Calculated properties

[HSEsol] SnZnSSe, sheet: calculated bandgap = 0.6 eV
[GGA-PBE] Ta3Nb3C2As4 (P-3m1): calculated bandgap = 0.0 eV
[HSE06@PBE] P₂PtSe₆Sn (C2, monoclinic), uniaxial strain ε = +1% along [001]: calculated bandgap = 1.1 eV
[rev-vdW-DF2] Co₃Ni₂Pd (P3̄m1, trigonal): calculated bandgap = 0.0 eV
[HSE06@PBE] ordered Sn₀.₅Ge₀.₅O₂ (Cmmm, orthorhombic), external pressure of 5 GPa: calculated bandgap = 3.1 eV
[SCAN] Ca2Hg3Ge (R-3m), +3% uniaxial strain along [11-20]: calculated bandgap = 0.0 eV
[r²SCAN] Cs₂F₆InTl (Fm3̄m, cubic): calculated bandgap = 4.6 eV
[GGA-PBEsol] Al₄BN₆Sc (P3m1, trigonal): calculated bandgap = 2.4 eV
[HSE06@PBE] trisilicon tetranitride (Fd3̄m, cubic), cell parameters taken from Ge₃N₄: calculated bandgap = 3.9 eV; vs measured: unstrained Si3N4 (amorphous): band gap = 5.0 eV (approximate value)
[HSE] AlBP₂ (P3m1, trigonal): calculated bandgap = 1.3 eV
[GW (G₀W₀@PBE)] C₂HfSi (R3m, rhombohedral): calculated bandgap = 1.6 eV
[rev-vdW-DF2] NbReS₄ (P6̄m2, hexagonal), external pressure of 1.5 GPa: calculated bandgap = 0.0 eV; vs measured: NbReS4 (alloy, P-6m2): optical gap = 1.03 eV (1 layer, FTIR absorption onset)